| crystal | symmetry | experiment | functional | result |
|---|---|---|---|---|
| layered perovskite rubidium tetrafluoromanganate(II) | - | - | r²SCANh | max. atomic moment 4.24 Bohr magnetons; J_s 0.00 T; energy advantage of parallel spin alignment over the best alternative arrangement -26 meV per magnetic atom |
| Rb2HgTe2 | Ibam, No. 72 | - | DFT (PBE) | formation enthalpy -0.77 eV atom⁻¹ |
| ThCo2Be2 | I4/mmm, No. 139 | - | r2SCAN meta-GGA | density ρ 8.90 g/cm^3; E_hull (compound itself excluded from the hull) 54 meV per atom; atomisation energy per atom 4.74 eV atom⁻¹; D(E_F) 0.34 per eV per atom |
| Ti6BiSb | Pm-3, No. 200 | - | r2SCAN meta-GGA | formation enthalpy -0.31 eV atom⁻¹ |
| rubidium monoxide (Rb2O) | R-3m, No. 166 | Rb2O (cubic, Fm-3m): density = 4 g/cm³ (298 K) | vdW-DF3-opt2 | density ρ 3.68 g/cm^3; E_hull (compound itself excluded from the hull) 34 meV per atom |
| NaIrIn4 | Fmmm, No. 69 | - | r2SCAN meta-GGA | density ρ 7.89 g/cm^3; E_hull (compound itself excluded from the hull) 74 meV per atom; atomisation energy per atom 3.16 eV atom⁻¹; D(E_F) 0.41 per eV per atom |
| LiBi3O4Br2 | Amm2, No. 38 | - | HSE06 hybrid DFT | calculated direct band gap 3.99 eV |
| LiAlVF6 | P-31c, No. 163 | - | r²SCAN+U | density ρ 3.54 g/cm^3; E_hull (compound itself excluded from the hull) -13 meV per atom |
| AgHS | P213, No. 198 | - | HSE06 hybrid DFT | calculated electronic band gap 2.82 eV |
| TaWN2 | Pmmn | - | r2SCAN meta-GGA | cell volume per atom 10.5 Å³ per atom |
| CuCr2TeS2Cl | P41, No. 76 | - | r2SCAN meta-GGA | max. atomic moment 2.89 Bohr magnetons; J_s 0.50 T; energy advantage of parallel spin alignment over the best alternative arrangement 18 meV per magnetic atom |
| BTO (BaTiO3) | Cmc21, No. 36 | BaTiO3 (R3m): volume = 12.84 Å³/atom (diffraction) | r2SCAN meta-GGA | cell volume per atom 13.3 Å³ per atom |
| Sr2CoTcO6 | C2/m, No. 12 | - | r²SCAN+U | formation enthalpy -2.33 eV atom⁻¹ |
| Rb3Au3Sb2 | R-3m, No. 166 | - | HSE06 hybrid DFT | calculated electronic band gap 1.54 eV |
| Zn2Fe3O8 | R-3m, No. 166 | - | r²SCAN+U | formation enthalpy -1.35 eV atom⁻¹ |
| α-quartz germania | P3121, No. 152 | formation enthalpy = -537.6 kJ/mol (hexagonal) | r2SCAN meta-GGA | formation enthalpy -1.76 eV atom⁻¹ |